Simulation summary

Pb2AlTaO6 (lead aluminum tantalum oxide) [P4/mmm] | revTPSS | mean atomic volume: 12 Å^3/atom
LiZn2InSe4 (lithium zinc indium selenide) [I-42m], pressure: 0.5 GPa | MACE-MPA-0+D3(BJ) (machine-learned potential) | mean atomic volume: 24 Å^3/atom
IrPtNi2Si4 [Pm], +1.2% biaxial strain in the (100) plane | MACE-MPA-0 (machine-learned potential) | mean atomic volume: 14 Å^3/atom
Fe-Co-Ni compound Fe3Co2Ni [Cmmm], uniaxial strain ε = -1.5% along [100] | DFT-PBEsol | mean atomic volume: 11 Å^3/atom
LiCrNbO4 (lithium chromium niobium oxide) [P4322] | PET-OMat-S (machine-learned potential) | mean atomic volume: 12 Å^3/atom
Ti2WSi2Ge4 [C2], uniaxial strain ε = +1.6% along [010] | MACE-MPA-0 (machine-learned potential) | mean atomic volume: 15 Å^3/atom
NaAgSe (sodium silver selenide) [I4/mmm] | LAK (remark: doubtful: the cell isn't fully relaxed) | mean atomic volume: 32 Å^3/atom
CuAu-ordered CuInSe2 | PET-OMat-S (machine-learned potential) | mean atomic volume: 25 Å^3/atom [lab value: CuInSe2 (I-42d): volume = 24.24 Å³/atom (diffraction)]